Simulation summary

- CuInI4 (P-3m1): DFT-LDA ΔH_f -0.57 eV atom⁻¹
- Ni3Cu3Sn2 (Pmm2): PET-OMat-S (machine-learned potential) cell volume per atom 13.6 Å³ per atom
- LuGaAlN3 (Imm2): DFT (PBE) cell volume per atom 10.7 Å³ per atom
- B2 CsBr, at 1 GPa: PBE+D3(BJ) calculated minimum direct band gap 4.713 eV; vs experimental value: CsBr (CsCl type, Pm-3m) at ambient pressure: band gap 7.3 eV (mostly low-temperature values)
- PbSnSe2 (Pmm2): PBE0 (remark: doubtful) calculated minimum direct band gap 0.998 eV
- rutile TiO2 (P42/mnm), +1% biaxial strain in the (001) plane: DFT (PBEsol) (remark: doubtful: two programs disagree under PBEsol) lowest zone-centre optic mode frequency (negative when imaginary) -28.12 cm-1
- GeHf3O8 (C2): HSE06 hybrid DFT calculated band gap 6.01 eV
- Sc2TaNbO8 (P2): revTPSS (remark: doubtful: it includes the strain energy of another functional's geometry) ΔH_f -3.06 eV atom⁻¹
- 1T-SnSe2 (P-3m1), at 6 GPa: DFT-LDA lowest zone-centre optic mode frequency (negative when imaginary) 156.7 cm-1
- Hf2Ti2CN3 (R3m): PET-OMAD-S (machine-learned potential) (remark: without LO-TO splitting) highest Γ-point phonon frequency 653 cm-1
- ZrMo5N6 (C2/m): DFT (PBEsol) density of states N(E) averaged over approximately E_F ± 0.4 eV 0.388 states/eV per atom
- rutile CoF2: DFT (PBEsol) cell volume per atom 11.3 Å³ per atom; vs experimental value: volume 11.68 Å³/atom (293 K, diffraction)
- FePtPd6 (P4/mmm): EAM (force field) lowest zone-centre optic mode frequency (negative when imaginary) 96.33 cm-1
- BAs (P-6m2): rev-vdW-DF2 (remark: doubtful) unit-cell edge length c 7.374 Å
- chalcopyrite CuInS2 (I-42d): DFT (PBEsol) lattice parameter a 5.488 Å, unit-cell edge length c 11.06 Å, crystal density 4.837 g/cm^3, average nearest-neighbor distance ⟨d_NN⟩ 2.337 Å, minimum first-shell coordination distance d_min of In 2.484 Å, longest In–neighbour distance in the first coordination sphere 2.484 Å; vs experimental value: a = 5.52 Å (chalcopyrite, 300 K), density 4.75 g/cm³ (chalcopyrite)
- LaYAl2O6 (I-42m), +1% biaxial strain in the (100) plane: PBE0@PBE calculated band gap 6.08 eV
- BaSrZrSnO6 (F-43m): HSE06@PBE calculated minimum direct band gap 6.167 eV
- TiCo (Pm-3m), -4.5% biaxial strain in the (001) plane: PET-OMat-S (machine-learned potential) lowest zone-centre optic mode frequency (negative when imaginary) 216.5 cm-1
- TaCSi (Fdd2), at 1.5 GPa: DFT (PBE) cell volume per atom 12.2 Å³ per atom
- karrooite (MgTi2O5) (Cmcm), -2% biaxial strain in the (001) plane: rigid-ion Morse (force field) cell volume per atom 11.4 Å³ per atom; vs experimental value: unstrained MgTi2O5 (Cmcm): volume 11.37 Å³/atom (diffraction)
- Mg6SeSTe4 (C222): DFT (PBE) ΔH_f -1.00 eV atom⁻¹
- Ti4PtAl7 (Pmmm): EAM (force field) cell volume per atom 16.8 Å³ per atom
- BaPbHf2O6 (P4/mmm): DFT (PBEsol) (remark: doubtful) electron effective mass m* 0.83 mₑ
- Sn2HfNbO6 (Fm-3m): DFT (PBEsol) density of states N(E) averaged over approximately E_F ± 0.2 eV 0.434 states/eV per atom
- zinc-blende GaAs (F-43m): DFT (PBE) cell volume per atom 23.7 Å³ per atom; vs experimental value: volume 22.59 Å³/atom (diffraction)
- Rb3PdFeO4 (Cmcm): PBE+U highest spin moment of any atom 4.170 Bohr magnetons
- TiSn3S4Se4 (Cm), +3% uniaxial strain along [100], other dimensions held: HSE06 hybrid DFT calculated band gap 0.80 eV
- Y2InAs3 (P-6m2): DFT (PBE) density of states N(E) averaged over approximately E_F ± 0.2 eV 0.213 states/eV per atom
- Cs2AgCoF6 (Fm-3m): DFT (PBE) (remark: doubtful: the average over energy may be far from the value at the Fermi level itself, and can even change the other way) density of states N(E) averaged over approximately E_F ± 0.2 eV 0.975 states/eV per atom
- NiZrO3 (R-3): DFT (PBEsol) cell volume per atom 11.1 Å³ per atom
- MgY4ScIr2 (R-3m): DFT (PBEsol) density of states N(E) averaged over approximately E_F ± 0.2 eV 0.807 states/eV per atom
- ordered InAs0.5Sb0.5 (P-4m2), +3% biaxial strain in the (001) plane: DFT (PBEsol) direction-averaged in-plane stress σ_ip (positive for tension) 1.707 GPa